Simulation summary

r²SCAN run on cubic calcium fluoride finished: polycrystalline shear modulus G = 44.3 GPa, isotropic Young's modulus = 114 GPa, orientation-averaged Poisson's ratio = 0.288, elastic modulus C11 = 172 GPa, elastic modulus C12 = 48.6 GPa, elastic modulus C13 = 48.6 GPa; vs observed: shear modulus = 42.58 GPa (fluorite, 298 K, Hill average of single-crystal constants, pulse ultrasonic), Young's modulus = 98.6 GPa, Poisson's ratio = 0.29 (fluorite), C11 = 165.1 GPa (single crystal, 300 K), C12 = 43.98 GPa (single crystal, 298 K)
MS2 run on cubic elpasolite Cs2KMnF6 finished: polycrystalline shear modulus G = 18.0 GPa, isotropic Young's modulus = 46.3 GPa, orientation-averaged Poisson's ratio = 0.290
rev-vdW-DF2 run on cubic yttrium oxide finished: polycrystalline shear modulus G = 64.9 GPa, isotropic Young's modulus = 169 GPa, orientation-averaged Poisson's ratio = 0.304, elastic modulus C11 = 214 GPa, elastic modulus C12 = 109 GPa, elastic modulus C13 = 109 GPa; vs observed: shear modulus = 65 GPa, Young's modulus = 170 GPa (ceramic), Poisson's ratio = 0.299 (polycrystal, 99.7% dense, ultrasonic), C11 = 233 GPa (cubic, single crystal, 298 K), C12 = 112 GPa (cubic)
vdW-DF2 run on Na3Li(SO4)2·6H2O (R3c, no. 161) finished: polycrystalline shear modulus G = 15.8 GPa, isotropic Young's modulus = 40.8 GPa, orientation-averaged Poisson's ratio = 0.292, elastic modulus C11 = 55.5 GPa, elastic modulus C12 = 22.3 GPa, elastic modulus C13 = 20.2 GPa
LDA run on AlB2-type scandium diboride finished: polycrystalline shear modulus G = 213 GPa, isotropic Young's modulus = 478 GPa, orientation-averaged Poisson's ratio = 0.124, elastic modulus C11 = 538 GPa, elastic modulus C12 = 55.4 GPa, elastic modulus C13 = 81.5 GPa; vs observed: Young's modulus = 480 GPa (experiment quoted from Levchenko et al.)
PBEsol run on Pb (Fm-3m) finished: polycrystalline shear modulus G = 12.6 GPa, isotropic Young's modulus = 34.6 GPa, orientation-averaged Poisson's ratio = 0.379, elastic modulus C11 = 55.9 GPa, elastic modulus C12 = 43.3 GPa, elastic modulus C13 = 43.3 GPa; vs observed: shear modulus = 5.4 GPa (polycrystal, rolled), Young's modulus = 16 GPa (thin rod), Poisson's ratio = 0.44 (cast), C11 = 46.6 GPa (fcc), C12 = 42.31 GPa (fcc, single crystal, 296 K)
SCAN run on AlB2-type HfB2 (P6/mmm) finished: polycrystalline shear modulus G = 251 GPa, isotropic Young's modulus = 572 GPa, orientation-averaged Poisson's ratio = 0.140, elastic modulus C11 = 626 GPa, elastic modulus C12 = 71.5 GPa, elastic modulus C13 = 134 GPa; vs observed: shear modulus = 228 GPa, Young's modulus = 581 GPa (polycrystal, 97.2% dense, micro-indentation at 3 N), Poisson's ratio = 0.12 (AlB2 type)
rVV10 run on half-Heusler ZrCoSb (F-43m, no. 216) finished: polycrystalline shear modulus G = 74.1 GPa, isotropic Young's modulus = 187 GPa, orientation-averaged Poisson's ratio = 0.260, elastic modulus C11 = 251 GPa, elastic modulus C12 = 68.7 GPa, elastic modulus C13 = 68.7 GPa; vs observed: Young's modulus = 207 GPa (half-Heusler, polycrystal, spark plasma sintered, PEM)
BLYP run on platinum diarsenide (Pa-3, no. 205) finished: polycrystalline shear modulus G = 71.0 GPa, isotropic Young's modulus = 175 GPa, orientation-averaged Poisson's ratio = 0.230, elastic modulus C11 = 238 GPa, elastic modulus C12 = 42.9 GPa, elastic modulus C13 = 42.9 GPa
SCAN run on C15 TaV2 (Fd-3m) finished: polycrystalline shear modulus G = 28.3 GPa, isotropic Young's modulus = 81.2 GPa, orientation-averaged Poisson's ratio = 0.436, elastic modulus C11 = 256 GPa, elastic modulus C12 = 191 GPa, elastic modulus C13 = 191 GPa; vs observed: shear modulus = 47.8 GPa (10 K, resonant ultrasound spectroscopy), Poisson's ratio = 0.375 (300 K, resonant ultrasound spectroscopy); TaV2 (alloy, Im-3m): Young's modulus = 143.8 GPa (295 K, resonant ultrasound spectroscopy)
optB86b-vdW run on Bi2Ge3O9 (P63/m, no. 176) finished: polycrystalline shear modulus G = 31.8 GPa, isotropic Young's modulus = 79.4 GPa, orientation-averaged Poisson's ratio = 0.249, elastic modulus C11 = 107 GPa, elastic modulus C12 = 21.6 GPa, elastic modulus C13 = 34.2 GPa
MS2 run on spinel cobalt(II,III) oxide finished: polycrystalline shear modulus G = 88.5 GPa, isotropic Young's modulus = 235 GPa, orientation-averaged Poisson's ratio = 0.327, elastic modulus C11 = 312 GPa, elastic modulus C12 = 183 GPa, elastic modulus C13 = 183 GPa; vs observed: shear modulus = 83.7 GPa (polycrystal, 295 K, resonant ultrasound spectroscopy), Young's modulus = 219 GPa (polycrystal, 295 K, resonant ultrasound spectroscopy), Poisson's ratio = 0.308 (polycrystal, 295 K, resonant ultrasound spectroscopy)